Sr2BN2I (P21/m): calculated and measured properties

### Volume
| source | value | notes |
|---|---|---|
| r²SCAN | 24.15 Å³/atom | calculated |
| measured | 23.97 Å³/atom | diffraction |